The (2 1 1) surface plane of antiperovskite Co3CuN was studied in r²SCAN, where its surface formation energy equals 2.1 J m-2.
Within r²SCAN, Cr2Rh3 [I4/mmm] is found to have a ΔEf of -0.1 eV per atom.
Hf2VC3 [Immm, #71] was studied in r²SCAN, where its total magnetic moment per atom equals 0.0 Bohr magnetons per atom.
C6H5N3 [P21/c] was studied in HSE, where its calculated min. direct gap equals 4.71 eV.
Within r²SCAN, the (01-11) surface plane of α-B2O3 [P3121, #152] is found to have an ionization potential (IP) of 8.5 eV.
Within r²SCAN, YMnSi [P4/nmm] is found to have a maximum on-site magnetic moment of 3.59 μ_B, a magnetization of 0.00 T, an abs((N_↑ − N_↓)/(N_↑ + N_↓)) at EF of 0.00 % and an energy change from FM to the most stable non-FM ordering of -164 meV per magnetic atom.
Within r²SCAN+rVV10, ZrP2Se6 [R3, #146] is found to have a ΔEf of -0.6 eV per atom.
Within r²SCAN, the (2-1-13) surface of Co4GaGe3 [R3] is found to have a surface formation energy of 1.4 J m-2.
As measured, Ba(SCN)2 (C2/c) has a volume of 21.29 Å³/atom (diffraction). Ba(SCN)2 [C2/c] was studied in r²SCAN, where its average volume per atom equals 22 Å3/atom.
Sr2NdSmMn4O12 [Cm, #8] was studied in r²SCAN, where its crystallographic density Dx equals 6.52 g/cm³, its energy above the convex hull of competing phases equals 9 meV atom⁻¹ and its DOS(EF) equals 0.13 per eV per atom.
Ba2NiUO6 [Fm-3m, #225] was studied in the RPA on the spins' coupling (on r²SCAN+U's orbitals), where its RPA ferromagnetic stabilization energy equals 1 meV per magnetic atom.
The (1 1 0) surface plane of Dy4NiAl [F-43m, #216] (non-spin-polarized) was studied in r²SCAN, where its surface formation energy equals 1.3 J m-2.
Within PBEsol+DMFT at 600 K with a fixed double counting, paramagnetic, CaYMn4Ge4 [P4/mmm, #123] is found to have a calculated paramagnetic-phase band gap from dynamical mean-field theory of 0.0 eV, a largest single-axis instantaneous local moment from dynamical mean-field theory of 3.36 μ_B and a long-time local moment from DMFT of 3.11 μ_B.
Within HSE, CsSrH3 [Pm-3m, #221] is found to have a calculated band-gap energy of 3.9 eV.
Within r²SCAN+U, BiCu7O12 [Im-3, #204] is found to have a ΔEf of -0.6 eV per atom.
Within HSE, wurtz-stannite Ag2CdSiS4 is found to have a total magnetic moment per atom of 0.0 Bohr magnetons per atom.
Ti5Mn4Cu [P4/mmm, #123] was studied in r²SCAN, where its average volume per atom equals 14 Å3/atom.
Within r²SCAN, MnAu3 [P63/mmc] is found to have a maximum on-site magnetic moment of 4.36 μ_B, a magnetization of 0.00 T, an abs((N_↑ − N_↓)/(N_↑ + N_↓)) at EF of 0.00 % and an energy change from FM to the most stable non-FM ordering of -19 meV per magnetic atom.
Ca3AsP2 [P-62m, #189] was studied in the RPA on formation and cohesion (on r²SCAN's orbitals) (remark: from grey As), where its random-phase-approximation (RPA) formation energy equals -1.20 eV per atom.
ordered MgSnAs0.5P1.5 [C2, #5] was studied in r²SCAN+rVV10, where its average volume per atom equals 25 Å3/atom.
Within r²SCAN, elpasolite Cs2KInF6 [Fm-3m] is found to have an average volume per atom of 20 Å3/atom.
Within r²SCAN+rVV10, Sm4AlSe2 [Cmcm] (remark: 4f moments left out) is found to have a total magnetic moment per atom of 0.0 Bohr magnetons per atom.
Within r²SCAN, LaMo2Si2C [P4/mmm, #123] is found to have an average volume per atom of 16 Å3/atom.
Within r²SCAN, the (10-12) surface plane of Ti2In [P-3m1, #164] is found to have a surface formation energy of 1.6 J m-2.